Simulation summary

When Ga substituting for Pb in TiPdPb in F-43m (1 in 8) is calculated with r2SCAN+rVV10 (remark: doubtful), the computed largest spacing between adjacent energy levels near the Fermi level is 0.454 eV.
When a neutral Br vacancy defect ($\mathrm{Vac_{Br}}$) in Br6 Cs2 Fe1 Na1 in I4/mmm, tetragonal (30-atom cell) is calculated with DFT (PBEsol) (remark: not the ground state), the computed largest spacing between adjacent energy levels near the Fermi level is 0.501 eV and the computed gap between the highest occupied and lowest unoccupied levels is 0.000 eV.
When a neutral Ca interstitial in CaThI6 in R-3 (32-atom cell) is calculated with DFT (r2SCAN), the computed largest spacing between adjacent energy levels near the Fermi level is 3.076 eV and the computed gap between the highest occupied and lowest unoccupied levels is 0.000 eV.
When a substitutional Sb impurity at the Sn site ($\mathrm{Sb_{Sn}}$) in Ge5 Se1 Sn1 Te5 in P1, triclinic (1 in 4) is calculated with hybrid DFT (HSE06), the computed largest spacing between adjacent energy levels near the Fermi level is 0.625 eV and the computed gap between the highest occupied and lowest unoccupied levels is 0.000 eV.
We ran revPBE0 on a substitutional Ag impurity at the Cu site ($\mathrm{Ag_{Cu}}$) in stannite Cu$_{2}$CdSnTe$_{4}$ (1 in 8) (remark: doubtful) and found that its computed largest spacing between adjacent energy levels near the Fermi level is 1.256 eV.
We ran hybrid DFT (HSE06) on a neutral Ti vacancy defect ($\mathrm{Vac_{Ti}}$) (site 1 of 5) in Ge5 Ni1 Pt4 Ti5 in Cm, monoclinic (45-atom cell) (remark: doubtful: the run may have ended in a false, metastable or unconverged electronic or spin state) and found that its computed largest spacing between adjacent energy levels near the Fermi level is 0.454 eV, its total spin moment per cell is 0.500 μB and its maximum site-projected spin moment is 0.534 μB.
When a substitutional F impurity at the O site ($\mathrm{F_{O}}$) (site 2 of 3) in ordered Hf$_{0.25}$Ti$_{0.75}$O$_{2}$ in Immm, orthorhombic (1 in 32) is calculated with DFT (PBEsol) (remark: doubtful: the moment doesn't fit the electron count, so bands are partly filled on this k-mesh), the computed largest spacing between adjacent energy levels near the Fermi level is 2.132 eV and the computed gap between the highest occupied and lowest unoccupied levels is 0.000 eV.
When a neutral O vacancy defect ($\mathrm{Vac_{O}}$) (site 2 of 2) in Ge2 O8 Sc1 Ta1 in I-4, tetragonal (24-atom cell) is calculated with DFT-LDA, the computed largest spacing between adjacent energy levels near the Fermi level is 2.247 eV and the computed gap between the highest occupied and lowest unoccupied levels is 2.247 eV.
When a neutral In vacancy defect ($\mathrm{Vac_{In}}$) in Al4 As1 In1 P4 in R3m, rhombohedral (40-atom cell) is calculated with HISS, the computed largest spacing between adjacent energy levels near the Fermi level is 0.959 eV and the computed gap between the highest occupied and lowest unoccupied levels is 0.000 eV.
We ran rMS-RPBEl on Cl substituting for O in CaOF in C2/m (1 in 8) (remark: doubtful) and found that its computed largest spacing between adjacent energy levels near the Fermi level is 2.603 eV.
We ran hybrid DFT (HSE06) on ordered Hf$_{0.75}$Zr$_{0.25}$O$_{2}$ in I-42m, tetragonal and found that its computed largest spacing between adjacent energy levels near the Fermi level is 6.122 eV and its computed gap between the highest occupied and lowest unoccupied levels is 6.122 eV.
We ran M05 on C4 F2 O2 Tl1 in P-1, triclinic and found that its computed largest spacing between adjacent energy levels near the Fermi level is 4.762 eV and its computed gap between the highest occupied and lowest unoccupied levels is 4.762 eV.
When a substitutional Pd impurity at the Mg site ($\mathrm{Pd_{Mg}}$) in MgAl$_{2}$O$_{4}$ (magnesium aluminate) in I4$_{1}$/amd, tetragonal (1 in 4) is calculated with DFT (r2SCAN), the computed largest spacing between adjacent energy levels near the Fermi level is 2.583 eV and the computed gap between the highest occupied and lowest unoccupied levels is 0.000 eV.
When Al3 Ga1 Mg2 O8 in R3m, rhombohedral is calculated with hybrid DFT (HSE06), the computed largest spacing between adjacent energy levels near the Fermi level is 5.470 eV and the computed gap between the highest occupied and lowest unoccupied levels is 5.470 eV.
We ran r2SCAN+D4 on a neutral O vacancy defect ($\mathrm{Vac_{O}}$) (next to 2 Ga) in Bi1 Ga1 O3 in P2$_{1}$/c, monoclinic (40-atom cell) and found that its computed largest spacing between adjacent energy levels near the Fermi level is 2.373 eV and its computed gap between the highest occupied and lowest unoccupied levels is 2.373 eV.
We ran hybrid DFT (HSE06) on a substitutional Sb impurity at the Si site ($\mathrm{Sb_{Si}}$) in cubic antiperovskite Ca$_{3}$SiO (1 in 7) and found that its computed largest spacing between adjacent energy levels near the Fermi level is 0.507 eV and its computed gap between the highest occupied and lowest unoccupied levels is 0.000 eV. In experiments on undoped Ca3SiO (Pnma), the band gap is 0.87 eV (powder, diffuse reflectance).
We ran DD-r2SCANH on Sc2ZnSnN4 in Pm and found that its computed largest spacing between adjacent energy levels near the Fermi level is 2.279 eV and its computed gap between the highest occupied and lowest unoccupied levels is 2.279 eV.
When S1 Se2 Sr3 in Immm, orthorhombic is calculated with B3LYP, the computed largest spacing between adjacent energy levels near the Fermi level is 3.639 eV and the computed gap between the highest occupied and lowest unoccupied levels is 3.639 eV.
When a neutral O vacancy defect ($\mathrm{Vac_{O}}$) in Cd2 O1 Rb2 Se2 in C2/m, monoclinic (28-atom cell) is calculated with hybrid DFT (HSE06), the computed largest spacing between adjacent energy levels near the Fermi level is 2.397 eV and the computed gap between the highest occupied and lowest unoccupied levels is 2.397 eV.
When a neutral Sc vacancy defect ($\mathrm{Vac_{Sc}}$) in YScO$_{3}$ (yttrium scandate) in R-3, rhombohedral (40-atom cell) is calculated with LC-ωPBE (remark: doubtful), the computed largest spacing between adjacent energy levels near the Fermi level is 7.431 eV. When YScO3 (amorphous) is measured, the band gap is 6.0 eV (film).
We ran DFT (r2SCAN) on a substitutional N impurity at the O site ($\mathrm{N_{O}}$) (4-fold site) in Li2 O4 Rb2 Th1 in C2/m, monoclinic (1 in 16) and found that its computed largest spacing between adjacent energy levels near the Fermi level is 2.295 eV and its computed gap between the highest occupied and lowest unoccupied levels is 1.550 eV.
When a substitutional Ga impurity at the Zn site ($\mathrm{Ga_{Zn}}$) (4-fold site) in Cr1 F5 S1 Zn1 in P1, triclinic (1 in 4) is calculated with hybrid DFT (HSE06), the computed largest spacing between adjacent energy levels near the Fermi level is 2.226 eV, the computed gap between the highest occupied and lowest unoccupied levels is 2.226 eV, the total spin moment per cell is 11 μB and the maximum site-projected spin moment is 2.572 μB.
When Ca$_{2}$Nb$_{2}$O$_{7}$ (calcium pyroniobate) in Fd-3m, cubic is calculated with hybrid DFT (HSE06), the computed largest spacing between adjacent energy levels near the Fermi level is 2.910 eV and the computed gap between the highest occupied and lowest unoccupied levels is 2.910 eV. Measurements on Ca2Nb2O7 (phase not stated) find a band gap of 4.3 eV (powder).
When a substitutional Sn impurity at the Si site ($\mathrm{Sn_{Si}}$) in CuSiO$_{3}$ (copper metasilicate) in Pmma, orthorhombic (1 in 6) is calculated with DD-r2SCANH (remark: not the ground state), the computed largest spacing between adjacent energy levels near the Fermi level is 5.009 eV, the computed gap between the highest occupied and lowest unoccupied levels is 5.009 eV, the total spin moment per cell is 6 μB and the maximum site-projected spin moment is 0.812 μB. Experimentally, undoped CuSiO3 (dehydrated dioptase, R-3) has a band gap of 3.52 eV (powder, 300 K, UV-VIS reflectance).